Simulation summary

Within SevenNet-l3i5 (machine-learned potential), Mn3Ag11 [C2/m] is found to have a ΔEf of 0.1 eV per atom. Within hybrid DFT (HSE06), Cd₅Hg₂S₇ [No. 160] is found to have a ΔEf of -0.6 eV per atom. Within SevenNet-0 (machine-learned potential), Ca₂LaNbO₆ [No. 12] is found to have a ΔEf of -3.0 eV per atom. CrFeIr₂ [No. 47] was studied in TM (remark: doubtful: it relaxed to a cell whose proportions differ from the given one's by over 8%), where its ΔEf equals -0.1 eV per atom. Ru₃CoNiAl₅ [No. 99] was studied in PET-OMat-S (machine-learned potential), where its ΔEf equals -0.6 eV per atom. Ba₂Pt₃HgSn₄ [No. 115] was studied in PET-OMat-S (machine-learned potential), where its ΔEf equals -0.7 eV per atom. V₃SnC [No. 63] was studied in PET-OMAD-S (machine-learned potential), where its ΔEf equals -0.4 eV per atom. MoRh₆Ga [No. 123] was studied in BEEF-vdW (remark: doubtful: it includes the strain energy of another functional's geometry), where its ΔEf equals -0.3 eV per atom. Within SCAN, MgBi₂O₆ [No. 12] is found to have a ΔEf of -1.2 eV per atom. Zr2PtSi2 [Immm] was studied in DFT (r2SCAN), where its ΔEf equals -1.1 eV per atom. Within DFT (LDA), Cd₂PbO₄ [No. 55] (remark: doubtful: it includes the strain energy of another functional's geometry) is found to have a ΔEf of -1.3 eV per atom. ordered MnAl₀.₅In₀.₅ [No. 123] was studied in DFT-PBEsol, where its ΔEf equals 0.1 eV per atom. Cd₂GaBiO₆ [No. 146] was studied in DFT (r2SCAN), where its ΔEf equals -1.4 eV per atom. Cd₃SnO [No. 221] was studied in RPA@r2SCAN (remark: doubtful: it includes the strain energy of another functional's geometry), where its ΔEf equals -0.2 eV per atom. MgNi₂ [No. 62] was studied in MACE-MPA-0 (machine-learned potential), where its ΔEf equals -0.1 eV per atom. Measurements on MgNi2 (P63/mmc) find a formation enthalpy of -55.26 kJ/mol (calorimetry). ReFeCoGe [No. 216] was studied in DFT (LDA), where its ΔEf equals 0.2 eV per atom.